DFT results

ScAuGe (F-43m, no. 216), +0.8% axial strain in the [111] direction
functional: PET-OMAD-S (machine-learned potential)
V/N: 19.9 Å³/atom
experiment: unstrained ScAuGe (P63mc): volume 18.34 Å³/atom (diffraction)

Ba2ZrFeO6 (Fm-3m)
functional: r²SCAN
D_calc: 6.399 g/cm^3
mean nearest-neighbour distance: 2.162 Å
lattice parameter a: 8.130 Å
mean distance between the zirconium site and the 6 closest atoms: 2.097 Å